HSE06 predicts that Ba₂CaSbO₅F (I4mm) has a theoretical band gap of 5.0 eV.
a Pourbaix diagram (r²SCAN, with tabulated energies of ions and oxides) predicts that Ti₃CN₂ (Immm) has a dissolved plus gaseous atom fraction on an O- and H-free basis (pH = 0, E = 0 V) of 100 %, a Pilling–Bedworth ratio for the O-containing solids formed at pH 0 and 0 V of 0.0 and a ΔG_pbx (pH 0, 0 V) of 1.34 eV/atom.
r²SCAN+U predicts that Ca₂TaMoO₆ (P2₁/c) has a maximum local magnetic moment of 1.70 Bohr magnetons, a saturation magnetisation μ_0M_s of 0.00 T and an energy of the lowest non-ferromagnetic order relative to the ferromagnetic state of -14.1 meV per magnetic atom.
r²SCAN+U gives α-MnMoO₄ a calculated density of 4.14 g/cm3 and a ΔE vs. competing phases of 18 meV atom⁻¹. In experiments on MnMoO4 (C2/m), the density is 4.05 g/cm³ (α, 297 K, pycnometry).
HSE06 predicts that wolframite-type InNbO₄ has a theoretical Eg^dir of 5.02 eV, a calculated density of 6.26 g/cm3 and a ΔE vs. competing phases of -42 meV atom⁻¹.
r2SCAN predicts that the (100) surface of FeCo7 (Im-3m) has a surface energy γ of 2.7 J/m².
r2SCAN predicts that LuPdZn (P-62m) has a calculated density of 10.35 g/cm3, a ΔE vs. competing phases of 15 meV atom⁻¹, a cohesive energy of 4.05 eV/atom and an electronic DOS g(EF) of 0.66 per eV per atom.
r2SCAN predicts that Ta₃Ga₂ (P4/mbm) has a calculated density of 13.80 g/cm3, a ΔE vs. competing phases of -41 meV atom⁻¹, a cohesive energy of 6.27 eV/atom and an electronic DOS g(EF) of 0.29 per eV per atom.